Simulation summary

r2SCAN+rVV10 run on CsTaSe3 (No. 36) finished: density = 6.06 g/cm³, energy above competing phases = -40 meV/atom, cohesive energy = 4.63 eV/atom
HSE06 run on titania-II (No. 60) finished: calculated band gap = 4.19 eV; vs measured: TiO2 (Pbcn): band gap 3.18 eV (powder, nanostructure, valence-loss EELS and UV-VIS diffuse reflectance)
GGA-PBE run on Ti3InB4 (No. 187) finished: shear modulus = 147 GPa, Young's modulus = 344 GPa
r2SCAN+rVV10 run on Li2SiS3 (No. 9) finished: calculated band gap = 3.59 eV